Ge<sub>2</sub>PbSn (P-4m2) was studied in PET-OMAD-S (machine-learned potential), where its formation energy equals 0.16 eV/atom.
ordered Hf<sub>0.5</sub>Ti<sub>0.5</sub>O<sub>2</sub> (Pmn2<sub>1</sub>) (+3% uniaxial strain along [010]) was studied in CHGNet 0.3.0 (machine-learned potential), where its energy relative to the unstrained cell equals 1.570 meV/atom and its uniaxial stress, positive in tension equals 0.892 GPa.
AuHf<sub>2</sub> (I4/mmm) (+1.5% biaxial strain in the (001) plane) was studied in optB88-vdW, where its density of states within about 0.2 eV of the Fermi level equals 0.425 states/eV per atom, its mean Fermi velocity equals 4.264 10⁵ m/s, its energy relative to the unstrained cell equals 4.217 meV/atom and its mean in-plane stress, positive in tension equals 2.175 GPa.
Within DFT-LDA, ordered MgSn<sub>0.5</sub>Si<sub>0.5</sub>N<sub>2</sub> (C2) (at 16 GPa) is found to have a theoretical smallest direct gap of 2.966 eV.
Na2Cr2O3F2 (C2/m) was studied in r²SCAN, where its theoretical gap between filled and empty bands at the mesh's k-points, which can be wider than the band gap (0 if under 0.1 eV) equals 0.34 eV.
Within GGA-PBE, wurtzite MgO (P63mc) is found to have a theoretical smallest direct gap of 3.409 eV. Experiment gives MgO (NaCl type, Fm-3m) a band gap of 8.0 eV.
CdS<sub>4</sub>Y<sub>2</sub> thiospinel (+1% biaxial strain in the (001) plane) was studied in r2SCAN+D3(BJ), where its theoretical band gap equals 1.56 eV.
Within r²SCAN, B2 AgSc (Pm-3m) is found to have a density of states within about 0.2 eV of the Fermi level of 0.709 states/eV per atom and a mean Fermi velocity of 5.291 10⁵ m/s.
BiNa<sub>2</sub>O<sub>6</sub>V (R3) was studied in GGA-PBE, where its mean electron effective mass equals 1.14 m_e.
Within GGA-PBE, C<sub>6</sub>Si<sub>5</sub>V (P-4m2) (at 7.5 GPa) is found to have a volume of 10.4 Å³/atom.
NbScTi<sub>6</sub> (P-6m2) was studied in DFT-LDA, where its volume equals 16.9 Å³/atom.
Within PBE+D3(BJ), AgNaO (I4/mmm) is found to have a volume of 17.2 Å³/atom. Measurements on it find a volume of 17.43 Å³/atom (diffraction).
KLaO<sub>6</sub>TiZr (I-4) was studied in HSE03, where its theoretical band gap equals 3.86 eV.
Within rev-vdW-DF2, MoSe<sub>6</sub>SnTi (P3m1) is found to have a theoretical band gap of 0.00 eV.
GeSi2C2Sn (P3m1) was studied in GGA-PBE, where its volume equals 15.9 Å³/atom.
Within GGA-PBE, ordered CdSn<sub>0.5</sub>Ge<sub>0.5</sub>O<sub>3</sub> (R3) (+0.8% biaxial strain in the (0001) plane) is found to have a volume of 12.8 Å³/atom.
Within GGA-PBEsol, Ni<sub>3</sub>Ta (Pmmn) is found to have a formation energy of -0.38 eV/atom.
ordered AlP<sub>0.5</sub>Sb<sub>0.5</sub> (P3m1) was studied in GGA-PBE, where its elastic constant C33 equals 132.2 GPa, its elastic constant C44 equals 28.04 GPa, its Poisson's ratio (Hill average) equals 0.262, its Vickers hardness (empirical estimate) equals 5.212 GPa, its longitudinal speed of sound in a polycrystal equals 5.611 km/s and its transverse speed of sound in a polycrystal equals 3.186 km/s.
Within DFT-LDA, MgHgTe10 (C2/m) is found to have a formation energy of -0.02 eV/atom.
Within GGA-PBE, Ag<sub>2</sub>CdGeNi<sub>2</sub> (P-6m2) is found to have a density of 9.262 g/cm³, a mean distance to the nearest neighbour of 2.612 Å, a lattice constant a of 4.410 Å, a lattice constant c of 5.517 Å and a mean distance from the Ag site to its 14 nearest neighbours of 2.876 Å.
Al<sub>4</sub>Ba (I4/mmm) (at 8 GPa) was studied in revPBE, where its density of states within about 0.2 eV of the Fermi level equals 0.246 states/eV per atom.
hexagonal trilithium antimonide (at 4.5 GPa) was studied in HSE06@PBE, where its theoretical smallest direct gap equals 2.505 eV. Measurements on Li3Sb (Fm-3m) find a smallest direct gap of 3.1 eV (film, optical).
Fe3C (Pnma) was studied in WC, where its density of states within about 0.4 eV of the Fermi level equals 1.003 states/eV per atom, its spin polarisation near the Fermi level equals -1.44 % and its largest spin moment on one atom equals 1.813 μB.
Li6NBr3 (Fm-3m) (at 12 GPa) was studied in HSE06@PBE, where its theoretical smallest direct gap equals 3.670 eV.
CdMg<sub>4</sub>O<sub>6</sub>Zn (Pm) (-0.5% biaxial strain in the (001) plane) was studied in GGA-PBEsol (remark: doubtful), where its hole mass (harmonic mean over directions) equals 1.551 m_e.
Al<sub>3</sub>CuLa (I4mm) was studied in revPBE, where its density of states within about 0.2 eV of the Fermi level equals 0.292 states/eV per atom.
chalcopyrite BeP<sub>2</sub>Sn was studied in GGA-PBEsol (remark: without LO-TO splitting), where its highest zone-center phonon frequency equals 593 cm-1.
Ge3SiO8 (C2/m) (-1.6% uniaxial strain along [001]) was studied in r²SCAN, where its volume equals 8.9 Å³/atom.
Within SevenNet-0 (machine-learned potential), CoPt<sub>2</sub>RuSi<sub>4</sub> (Pm) is found to have a volume of 14.0 Å³/atom.
Within MACE-MPA-0+D3(BJ) (machine-learned potential), Al<sub>2</sub>LuO<sub>6</sub>Y (P-3m1) (+1.6% biaxial strain in the (0001) plane, other dimensions held) is found to have an energy relative to the unstrained cell of 6.544 meV/atom and a mean in-plane stress, positive in tension of 5.518 GPa.
Within GGA-PBE, ordered MgS<sub>0.4</sub>Se<sub>0.6</sub> (I-4m2) is found to have a bulk modulus of 49 GPa.
Al<sub>2</sub>As<sub>2</sub>InN (Imm2) was studied in r²SCAN, where its formation energy equals -0.44 eV/atom.